DFT results

- Ga2AlNAs2 in P3m1: HSE average DOS within approximately ±0.4 eV of the Fermi level 0.054 states/eV per atom
- Hf3FeCo2 intermetallic in P-3m1: BEEF-vdW average DOS within approximately ±0.4 eV of the Fermi level 0.681 states/eV per atom, near-EF spin polarization 22.41 %, maximum local spin moment 0.961 μ_B
- Zr2Ti5C3N4 in R3m, -1.2% biaxial strain in the (0001) plane: r²SCAN average DOS within approximately ±0.4 eV of the Fermi level 0.300 states/eV per atom, E_strained − E_unstrained 5.538 meV/atom, mean in-plane stress (negative in compression) -6.758 GPa
- vanadium silver selenide V6AgSe8 in R-3: rMS-RPBEl average DOS within approximately ±0.4 eV of the Fermi level 0.770 states/eV per atom
- chromium tantalum molybdenum carbide Cr2TaMoC4 in Pmm2, Pmm2 order with 22% unlike pairs: TM average DOS within approximately ±0.4 eV of the Fermi level 0.506 states/eV per atom
- K6Bi2SC4O16 in Fd-3: TM average DOS within approximately ±0.4 eV of the Fermi level 0.200 states/eV per atom
- Mn5Sn6 in Immm: r²SCAN (remark: not the ground state; doubtful: it relaxed to a cell whose proportions differ from the given one's by over 8%) average DOS within approximately ±0.4 eV of the Fermi level 0.614 states/eV per atom, near-EF spin polarization -32.20 %, maximum local spin moment 4.193 μ_B
- CoNi5Cu10 intermetallic in Cmmm: GGA-PBEsol average DOS within approximately ±0.4 eV of the Fermi level 1.007 states/eV per atom, near-EF spin polarization -31.78 %, maximum local spin moment 1.521 μ_B
- VW3S7Te in P3m1: TASK average DOS within approximately ±0.4 eV of the Fermi level 0.090 states/eV per atom, near-EF spin polarization 15.44 %, maximum local spin moment 1.270 μ_B
- ordered SrMg0.25Zn0.75Ge in Pmm2: GGA-PBEsol average DOS within approximately ±0.4 eV of the Fermi level 0.248 states/eV per atom, energy relative to the ordered Imm2 structure 1.011 meV/atom
- ordered Cd2SnS1.5Se1.5 in Cm: r²SCAN average DOS within approximately ±0.4 eV of the Fermi level 0.112 states/eV per atom, isotropic shear modulus μ (Hill approximation) 28.45 GPa, VRH-averaged elastic modulus E 74.25 GPa, polycrystalline Poisson's ratio ν (Hill average) 0.305, polycrystalline longitudinal elastic wave velocity vl 4.065 km/s, S-wave velocity of the polycrystalline material 2.153 km/s
- Ni2BiSbO8 in Imm2: GGA-PBEsol average DOS within approximately ±0.4 eV of the Fermi level 0.303 states/eV per atom, near-EF spin polarization -21.78 %, maximum local spin moment 0.788 μ_B
- MnIn2Al6 intermetallic in P-62c: PBEsol+SOC average DOS within approximately ±0.4 eV of the Fermi level 0.468 states/eV per atom, maximum local spin moment 2.886 μ_B, magnitude of the largest atomic orbital magnetic moment 0.020 μ_B
- Hf4SnSe8Te2 in P3m1: SCAN average DOS within approximately ±0.4 eV of the Fermi level 0.134 states/eV per atom
- ordered PdTe0.5Se1.5 in Pc: EV93 average DOS within approximately ±0.4 eV of the Fermi level 0.585 states/eV per atom
- NbMnAl intermetallic in P6_3/mmc, spins alternating (0001) planes: r²SCAN average DOS within approximately ±0.4 eV of the Fermi level 1.048 states/eV per atom, maximum local spin moment 3.390 μ_B, E − EFM (FM-initialized reference) 492.0 meV per Mn atom
- ordered PtS0.2Se0.8Te in P3m1: r2SCAN+D3(BJ) average DOS within approximately ±0.4 eV of the Fermi level 0.341 states/eV per atom
- Ba6Zn2HgIn3 intermetallic in Immm, +6.75% shear strain between [010] and [100]: MS-B86bl average DOS within approximately ±0.4 eV of the Fermi level 0.753 states/eV per atom
- chromium(III) selenide (Cr2Se3) in P-31c: r²SCAN average DOS within approximately ±0.4 eV of the Fermi level 0.161 states/eV per atom, near-EF spin polarization 89.21 %, maximum local spin moment 3.245 μ_B [experiment: Cr2Se3 (R-3): ordered moment = 2.6 μB (for Cr, 6.5 K, quoted from the magnetic structure study of Adachi et al.)]
- Ca2CoNi3 intermetallic in C2/m, +3.6% uniaxial strain along [010]: r²SCAN average DOS within approximately ±0.4 eV of the Fermi level 0.736 states/eV per atom, near-EF spin polarization -7.06 %, maximum local spin moment 1.822 μ_B, E_strained − E_unstrained 6.071 meV/atom, uniaxial stress (tension positive) 3.043 GPa
- ordered CdCu2S2.5Se0.5 in P3m1: WC average DOS within approximately ±0.4 eV of the Fermi level 0.688 states/eV per atom
- PuAl3 intermetallic in Pm-3m, +1.5% biaxial strain in the (001) plane: vdW-DF-cx+SOC average DOS within approximately ±0.4 eV of the Fermi level 1.116 states/eV per atom, maximum local spin moment 4.653 μ_B, magnitude of the largest atomic orbital magnetic moment 1.952 μ_B
- Pt4CoCuAl6 in I4/mmm: r²SCAN average DOS within approximately ±0.4 eV of the Fermi level 0.339 states/eV per atom
- ordered Al0.25Ga0.75SnS in Pm: r2SCAN+rVV10+SOC average DOS within approximately ±0.4 eV of the Fermi level 0.281 states/eV per atom
- ordered Ta1.5Nb0.5Mo in I4/mmm, +1% biaxial strain in the (001) plane: SG4 average DOS within approximately ±0.4 eV of the Fermi level 0.987 states/eV per atom, E_strained − E_unstrained 3.132 meV/atom, mean in-plane stress (negative in compression) 3.137 GPa
- copper silver lead telluride Cu3AgPb2Te6 in P1, -1.5% uniaxial strain along [001]: r²SCAN average DOS within approximately ±0.4 eV of the Fermi level 0.492 states/eV per atom, E_strained − E_unstrained 0.848 meV/atom, uniaxial stress (tension positive) -0.592 GPa
- Ru2NiAgAl2 intermetallic in P4mm, at 5 GPa: SCAN average DOS within approximately ±0.4 eV of the Fermi level 0.762 states/eV per atom
- ordered Pt5Al0.5Ga0.5As in I4/mmm, on the lattice of Ni10AlGaAs2: r²SCAN average DOS within approximately ±0.4 eV of the Fermi level 0.116 states/eV per atom
- HfMo3Se2Te6 in P3m1, +2.4% uniaxial strain along [0001]: LDA average DOS within approximately ±0.4 eV of the Fermi level 0.269 states/eV per atom
- La3Ni2Sn7 in Cmmm, -0.8% uniaxial strain along [010]: r²SCAN average DOS within approximately ±0.4 eV of the Fermi level 0.396 states/eV per atom, uniaxial stress (tension positive) -0.943 GPa
- Y6CuAuAl4 intermetallic in I4/mmm, on the lattice of Sc6CuAuAl4: r2SCAN+rVV10 average DOS within approximately ±0.4 eV of the Fermi level 0.518 states/eV per atom
- Ni5Si in Pmmn, spins ferromagnetic: HSE average DOS within approximately ±0.4 eV of the Fermi level 0.278 states/eV per atom, near-EF spin polarization -26.73 %, maximum local spin moment 0.793 μ_B